MnPtF6 (R-3): theory against experiment

Volume: calculated: r2SCAN+rVV10 12.65 Å³/atom; r2SCAN+U+rVV10 12.68 Å³/atom; r2SCAN 13.27 Å³/atom; PET-OMat-S (machine-learned potential) 14.39 Å³/atom; HISS 14.32 Å³/atom; HSE06 14.28 Å³/atom; r2SCAN+U 13.23 Å³/atom; PBEsol 13.84 Å³/atom; PBE 14.64 Å³/atom | expt.: 13.30 Å³/atom (diffraction)